Computed values

- MnFeGe (P63/mmc), +1% biaxial strain in the (0001) plane: PBEsol net magnetic moment μ 0.93 μB per atom
- Ce2SbO2 (I4/mmm, #139), in the Ce2BiO2 lattice: revPBE net magnetic moment μ 0.21 μB per atom
- InEu3O (Pm-3m, #221): PBE net magnetic moment μ 4.22 μB per atom
- H4FePtO4 (P2/m, #10), in the H4FeNiO4 lattice: optB86b-vdW net magnetic moment μ 0.44 μB per atom
- AlFeBi2O6 (Fm-3m, #225): PW91 (remark: doubtful) net magnetic moment μ 0.10 μB per atom
- L10 FeNi (P4/mmm): r²SCAN net magnetic moment μ 1.76 μB per atom; vs experimental value: FeNi (alloy, Fm-3m): saturation moment per atom 1.64 μB (magnetic induction)
- SnHgCo6 (R-3m, #166): PBEsol net magnetic moment μ 1.05 μB per atom
- ScYTi2O6 (P3m1, #156): SCAN net magnetic moment μ 0.20 μB per atom
- SnVGe2 (P-4m2): PBEsol net magnetic moment μ 0.22 μB per atom
- MnCdSSe (R3m, #160): PBE+rVV10L net magnetic moment μ 0.00 μB per atom
- AlCo2La2As (P4mm, #99): PBE net magnetic moment μ 0.14 μB per atom
- Ti2WHfO8 (C222, #21): revPBE net magnetic moment μ 0.15 μB per atom
- CoPt3Ni2 (C2/m), +1.5% biaxial strain in the (001) plane: PBEsol net magnetic moment μ 0.70 μB per atom
- VRb2PAs (Immm, #71), at 1.5 GPa: PBE net magnetic moment μ 0.40 μB per atom
- TlMnOF3 (P2_1, #4): r²SCAN net magnetic moment μ 0.00 μB per atom
- PdNi2Co (P3m1, #156): PBEsol net magnetic moment μ 0.85 μB per atom
- BaMnPBi (I4/mmm, #139), -3% strain applied along the [001] axis: PBE (remark: not the ground state) net magnetic moment μ 0.94 μB per atom
- CoPtCu (P3m1), +0.8% biaxial strain in the (0001) plane: PBEsol net magnetic moment μ 0.65 μB per atom
- VLi2Se2 (P-4m2, #115), (100)-layered antiferromagnetic order: PBEsol net magnetic moment μ 0.00 μB per atom
- Hf3MnO4F6 (Fm-3m, #225): r²SCAN net magnetic moment μ 0.00 μB per atom
- Al2FeO4 spinel, -1% strain applied along the [110] axis: PBE net magnetic moment μ 0.00 μB per atom
- Ni2Pd3IrFe2 (Pmmm, #47): optB88-vdW net magnetic moment μ 1.10 μB per atom
- CoFe2Mn (C2/m, #12), -3.6% strain applied along the [100] axis: PBEsol net magnetic moment μ 2.06 μB per atom
- SnFeMo (P6_3/mmc, #194), biaxially strained by -3% in the (0001) plane: WC net magnetic moment μ 0.00 μB per atom